Computed values

DFT-PBEsol predicts that AlAs₃Ga₂InSb (Pmm2) ((010) biaxial strain, ε = -3%) has a near-Fermi-level density of states (DOS, window half-width ≈ 0.2 eV) of 0.043 states/eV per atom and an average in-plane stress (σxx + σyy)/2 (tensile > 0) of -3.743 GPa.

DFT-PBE predicts that CaO₆PbTi₂ (Pmm2) has an εs of 22.1. As measured, Ca0.50Pb0.50TiO3 (alloy) has a static permittivity of 525 (298 K, approximate, ~80 nm thick polycrystalline film).

PBE+D3(BJ) gives MgO₂Sn (P4mm) a calculated min. direct gap of 1.939 eV.

DFT (LDA) predicts that B₃Ni₄ (C2/c) ((001) biaxial strain, ε = +1%) has an average volume per atom of 8.2 Å^3/atom. When unstrained B3Ni4 (C2/c) is measured, the volume is 8.52 Å³/atom (diffraction).

DFT-PBEsol gives Al₂GaN₄Y (P4̄2m) ([001] axis strained uniaxially by -0.5%) an electron effective mass m* of 0.23 m₀.

DFT (r2SCAN) predicts that HfO₆Sr₂Ti (Pmm2) ((001) biaxial strain, ε = -1.5%) has an electron effective mass m* of 1.80 m₀.

DFT (LDA) predicts that HfSe₄V (P2/m) has a near-Fermi-level density of states (DOS, window half-width ≈ 0.2 eV) of 0.568 states/eV per atom, an electron spin polarization in an energy window around EF of 51.15 % and a maximum spin magnetic moment on a single atom of 0.915 Bohr magnetons.

DFT-PBE predicts that Cl₅K₄Na (C2/m) ((001) biaxial strain, ε = -1%) has an average volume per atom of 29.8 Å^3/atom.

DFT (r2SCAN) predicts that GeO₈Si₂Sn (P3m1) has an average volume per atom of 20.4 Å^3/atom.

DFT-PBEsol predicts that AsCo₆P (C2) (-1.5% equibiaxial strain in (010), other strain components zero) has an average nearest-neighbor distance of 2.212 Å, a min. As–1NN distance of 2.241 Å and a largest As–ligand distance in the first coordination shell of 2.401 Å.

DFT-PBE predicts that WIr2Al (Fm-3m) has an average volume per atom of 15.0 Å^3/atom.

DFT (r2SCAN) predicts that Pb3HfSn2O9 (P4/mmm) (remark: doubtful: it includes the strain energy of another functional's geometry) has a formation enthalpy of -2.04 eV per atom.

DFT-PBE predicts that CNTaV (R3m) has a near-Fermi-level density of states (DOS, window half-width ≈ 0.2 eV) of 0.442 states/eV per atom and a ⟨vF⟩ of 4.589 10⁵ m/s.

DFT (LDA) gives C₇Hf₅Zr₂ (C2/m) ((100) biaxial strain, ε = -3%) a calculated VBM–CBM gap of 0.00 eV.

DFT (r2SCAN) gives CdCs₂O₆SSe (R3m) (at p = 1.5 GPa) a volumetric strain of -3.442 %.

DFT-PBEsol predicts that AgMgNiY₂ (Cmmm) (remark: doubtful) has a near-Fermi-level density of states (DOS, window half-width ≈ 0.2 eV) of 0.695 states/eV per atom.